Simulation summary

- K2CdSiSe4 (I-42m): PBEsol (remark: without LO-TO splitting) highest Γ-point phonon frequency 425 cm⁻¹
- Al2GeSi (Cm, No. 8): PBEsol (remark: without LO-TO splitting) highest Γ-point phonon frequency 306 cm⁻¹
- Ca3MgSr2Ba6 (Imm2, No. 44), -0.75% uniaxial deformation along [100]: PET-MAD-S 1.6 (machine-learned potential) (remark: without LO-TO splitting) highest Γ-point phonon frequency 123 cm⁻¹
- HgCa (Cmcm, No. 63), keeping the CaZn lattice: MACE-MPA-0 (machine-learned potential) (remark: without LO-TO splitting) highest Γ-point phonon frequency 183 cm⁻¹
- B3 BeS, -2% uniaxial deformation along [001]: PBEsol (remark: without LO-TO splitting) highest Γ-point phonon frequency 585 cm⁻¹
- Ga4SrBaS4Se4 (C222, No. 21), P = 4 GPa: PET-OMAD-S (machine-learned potential) (remark: without LO-TO splitting) highest Γ-point phonon frequency 382 cm⁻¹
- Au2Ca3 (P-3m1, No. 164): PET-MAD-S 1.6 (machine-learned potential) (remark: without LO-TO splitting) highest Γ-point phonon frequency 192 cm⁻¹
- tetragonal TiSrO3 (I4/mcm, No. 140), -1% uniaxial deformation along [100]: r2SCAN (remark: without LO-TO splitting) highest Γ-point phonon frequency 839 cm⁻¹ [measured: unstrained TiSrO3 (cubic perovskite, Pm-3m): highest zone-centre phonon = 546 cm⁻¹ (earlier experimental reports)]
- BaSi2 (P4332), -2% biaxial strain in the (111) plane: SG4 (remark: without LO-TO splitting) highest Γ-point phonon frequency 408 cm⁻¹ [measured: BaSi2 (orthorhombic, Pnma): highest zone-centre phonon = 486 cm⁻¹ (film, Raman microscopy)]
- Al4SiC4 (P63mc), -1.5% biaxial strain in the (0001) plane: r2SCAN (remark: without LO-TO splitting) highest Γ-point phonon frequency 911 cm⁻¹
- Al2SrS4 (I422, No. 97), biaxially strained by +0.8% in the (110) plane: HSE06 (remark: without LO-TO splitting) highest Γ-point phonon frequency 514 cm⁻¹
- In4GeS3 (I4/mmm, No. 139), +2% uniaxial deformation along [100]: r2SCAN (remark: without LO-TO splitting) highest Γ-point phonon frequency 216 cm⁻¹
- Cu2GaBS4 (I-4), +4.5% uniaxial strain along [100], other dimensions held: LC-ωPBE (remark: without LO-TO splitting) highest Γ-point phonon frequency 676 cm⁻¹
- TaZrSi (I4/mmm, No. 139): SG4 (remark: without LO-TO splitting) highest Γ-point phonon frequency 357 cm⁻¹
- NiCaBa (P2_1/m, No. 11), -1% uniaxial deformation along [100]: SevenNet-0 (machine-learned potential) (remark: doubtful: it relaxed to a cell whose proportions differ from the given one's by over 8%; without LO-TO splitting) highest Γ-point phonon frequency 180 cm⁻¹
- SiGe (Amm2, No. 38), +4.5% shear deformation between [100] and [001]: r2SCAN (remark: without LO-TO splitting) highest Γ-point phonon frequency 487 cm⁻¹ [measured: Si0.5Ge0.5 (diamond-type random alloy, Fd-3m): highest zone-centre phonon = 490 cm⁻¹ (film, 300 K, Raman scattering)]